C6H22BiCl6N3O (P-1): calculated and measured properties

Volume: calculated: r2SCAN+rVV10 10.84 Å³/atom | expt.: 11.29 Å³/atom (296 K, diffraction)